Calculated properties

## ZrTiCoSi2 (#119), (100) face, t_film = 3.8 Å
revPBE results
WF: 3.21 eV

## ordered NbAs0.5P0.5 (#44)
LDA results
density of electronic states g(E) within roughly 0.2 eV on either side of the Fermi level: 0.171 states/eV per atom

## VTaC2 (P-6)
GGA-PBE results
density of electronic states g(E) within roughly 0.4 eV on either side of the Fermi level: 0.474 states/eV per atom

## Mg4TeSSe2 (I-42m)
GGA-PBE results
me*: 0.18 mₑ

## zinc-blende AlP (#216), (110) face, t_film = 3.9 Å
MACE-MPA-0 (machine-learned potential) results
E_surf: 0.75 J m⁻²

## Fe2AlGaF10 (#12)
LDA results
largest on-site spin moment: 3.615 μ_B
energy of mixing ΔE_mix (reference states: FeAlF5 and FeGaF5, both in space group Immm): -1.579 meV per atom

## LaMn2Si2 (#139)
BLYP results
net magnetic moment μ: 0.66 μB per atom
measured: saturation moment per atom 0.616 μB (ThCr2Si2 type, powder, 4.2 K, at 20 kOe, Faraday method)

## LaYO3 (P3m1), Cd substituting for Y, 1 in 6
HSE06 results
calculated largest eigenvalue gap in the neighborhood of the Fermi level: 4.937 eV
calculated electronic gap between occupied and empty levels: 0.085 eV
net magnetic moment of the simulation cell (spin only): 1 μ_B
largest on-site spin moment: 0.103 μ_B

## C49 TiSi2, (001) face, t_film = 3.6 Å
GGA-PBEsol results
mean nearest-neighbour (NN) spacing: 2.442 angstrom
slab thickness between the outermost nuclei: 1.975 angstrom
minimum interatomic distance: 2.362 angstrom

## K3NaCr2O8 (#164), oxygen-site bromine (2-fold site), with 4.17% bromine
GGA-PBEsol results
unit cell dimension a: 5.840 angstrom
length of lattice vector c: 7.733 angstrom
average distance from the dopant atom to the nearest neighboring atom: 2.275 angstrom
ΔV_atom/V_atom: 3.937 %

## LiSr2ReO6 (I4/m)
GGA-PBEsol results
calculated minimum direct band gap: 1.982 eV

## MoPb2 (P6422), (0001) surface, 7.6 Å film
revPBE results
remark: doubtful: it includes the strain energy of another functional's geometry
E_surf: -0.01 J m⁻²

## Nb2S3Se (P-6m2), neutral Nb vacancy (site 1 of 3), 36-atom cell, from the pure elements
optB88-vdW results
remark: doubtful: it includes the strain energy of another functional's geometry
ΔEf: 3.93 eV

## ordered Cd0.5Mg0.5S (#156), neutral magnesium vacancy, supercell of 36 atoms
GGA-PBE results
mean radial shift ⟨Δr⟩ of the defect's first neighbours (negative if inward): 0.085 angstrom
largest atomic shift in the host crystal: 0.149 angstrom

## m-HfO2, (001) face, t_film = 10.4 Å
HSEsol results
remark: doubtful: the cells may differ in a second way, such as a distortion that only some of them made, so their differences needn't come from the stated change
calculated energy gap: 5.22 eV
measured: bulk HfO2 (monoclinic, P21/c): band gap 6.0 eV (approximate)

## In4GaBi5 (I-4m2), (100) surface, 4.8 Å film
GGA-PBE results
mean nearest-neighbour (NN) spacing: 2.884 angstrom
slab thickness between the outermost nuclei: 3.235 angstrom
minimum interatomic distance: 2.756 angstrom

## In3Al2As2Sb3 (#44), neutral antimony on the indium site (site 2 of 3), supercell of 30 atoms
HSE06 results
remark: doubtful: the step to a band edge, which was taken from another method's bands, may not hold here
calculated largest eigenvalue gap in the neighborhood of the Fermi level: 0.412 eV
calculated electronic gap between occupied and empty levels: 0.412 eV

## chlorargyrite (AgCl), (001) face, t_film = 5.6 Å
GGA-PBE results
CBM depth below vacuum: 4.43 eV
measured: AgCl (Fm-3m): electron affinity 3 eV

## Li2Mg (#63), (100) face, t_film = 4.9 Å
GGA-PBEsol results
density of electronic states g(E) within roughly 0.2 eV on either side of the Fermi level: 0.592 states/eV per atom

## YFe2B2 (I4/mmm), (100) surface, 5.4 Å film
vdW-DF-cx results
density of electronic states g(E) within roughly 0.2 eV on either side of the Fermi level: 0.669 states/eV per atom
spin polarization around the Fermi energy: -34.74 %
largest on-site spin moment: 1.678 μ_B

## In2GaAsSb2 (P3m1), (11-20) surface, 8.8 Å film
GGA-PBE results
remark: doubtful: it includes the strain energy of another functional's geometry
E_surf: 0.35 J m⁻²

## B1 PbS, (001) face, t_film = 9.0 Å
GGA-PBE results
E_surf: 0.23 J m⁻²

## HfNBr (Pmmn), sheet, 1 layer
HSE06@PBE results
calculated energy gap: 3.36 eV

## SiC (#187)
LDA results
calculated largest eigenvalue gap in the neighborhood of the Fermi level: 1.555 eV
calculated electronic gap between occupied and empty levels: 1.555 eV
measured: SiC (phase not stated): band gap 2.86 eV (298 K, one of two polymorphs)

## Au (Im-3m)
PET-OMat-S (machine-learned potential) results
volume per atom: 18.0 Å3/atom
measured: Au (Fm-3m): volume 16.96 Å³/atom (diffraction)

## MgTlH3 (#221), thallium-site zinc, site fraction 1/8
GGA-PBE results
unit cell dimension a: 4.010 angstrom
mean distance between the dopant and its 12 nearest neighbours: 2.796 angstrom

## Li2NbBiO6 (R-3), (11-20) surface, 5.2 Å film
GGA-PBEsol results
calculated energy gap: 1.19 eV

## ZrSiC2 (#160)
GGA-PBEsol results
formation enthalpy: 0.00 eV/atom

## Al3PAs2 (#8), neutral arsenic vacancy (site 3 of 4), supercell of 36 atoms
PBE+D3 results
net magnetic moment of the simulation cell (spin only): 0.998 μ_B
largest on-site spin moment: 0.046 μ_B

## L12 AlFe3, (111) face, t_film = 10.4 Å
GGA-PBEsol results
density of electronic states g(E) within roughly 0.2 eV on either side of the Fermi level: 0.977 states/eV per atom
spin polarization around the Fermi energy: -15.16 %
largest on-site spin moment: 2.261 μ_B

## Ba2HF3 (R3m)
PET-MAD-S 1.6 (machine-learned potential) results
second-order elastic constant C44: 25.40 GPa
ν (Hill average): 0.276
longitudinal sound speed in the polycrystalline material: 4.356 km s⁻¹
vt (polycrystal): 2.423 km s⁻¹
Debye temperature (elastic): 296.6 K

## IrPt3Si4 (#6)
GGA-PBEsol results
density of electronic states g(E) within roughly 0.4 eV on either side of the Fermi level: 0.216 states/eV per atom